{"formula": "Th3P4-type La3Te4", "xc": "r²SCAN", "a [angstrom]": 9.722, "lab value": "a = 9.619 Å (diffraction)"}
{"formula": "B6P", "sg": "R-3m", "xc": "rev-vdW-DF2", "P-wave velocity [km s⁻¹]": 13.2, "S-wave velocity VS [km s⁻¹]": 8.55, "characteristic Debye temperature Θ [K]": 1355, "lab value": "Debye temperature 1160 K (boron carbide type, from elastic constants, sound velocities)"}
{"formula": "Tl2Hg3Te4", "sg": "C2/c", "xc": "optB86b-vdW", "a [angstrom]": 12.716, "cell parameter along the b axis [angstrom]": 7.501, "unit-cell edge length c [angstrom]": 13.750, "β [degrees]": 117.68}
{"formula": "AsSeI", "sg": "P2_1/c", "xc": "BEEF-vdW", "remark": "it relaxed far from the starting structure", "atomic volume [Å^3/atom]": 36.8, "lab value": "volume 30.09 Å³/atom (diffraction)"}
{"formula": "layered perovskite Sr2RuO4", "xc": "MS2", "Ru spin moment [μ_B]": 1.06}
{"formula": "Ca3Cr2Si3O12", "sg": "Ia-3d", "xc": "GGA-PBEsol", "atomic volume [Å^3/atom]": 10.7, "lab value": "volume 10.79 Å³/atom (diffraction)"}
{"formula": "Hf2Au", "sg": "I4/mmm", "xc": "HSEsol", "atomic volume [Å^3/atom]": 20.0, "lab value": "volume 20.19 Å³/atom (diffraction)"}
{"formula": "CeTe3", "sg": "Cmcm", "xc": "rev-vdW-DF2", "remark": "in its own antiferromagnetic order", "net magnetization [Bohr magnetons per atom]": 0.00}
{"formula": "KInS2", "sg": "C2/c", "xc": "HSE06", "enthalpy of formation [eV per atom]": -1.08}
{"formula": "BiCuOSe", "sg": "P4/nmm", "xc": "GGA-PBE", "a [angstrom]": 3.952, "unit-cell edge length c [angstrom]": 9.112, "lab value": "a = 3.926, c = 8.925 Å (tetragonal layered, XRD refinement)"}
{"formula": "KAg2SbS3", "sg": "P-1", "xc": "MS2", "calculated bandgap energy [eV]": 1.84}
{"formula": "CaSnO3", "sg": "Pnma", "xc": "rev-vdW-DF2", "atomic volume [Å^3/atom]": 12.5, "lab value": "volume 12.42 Å³/atom (diffraction)"}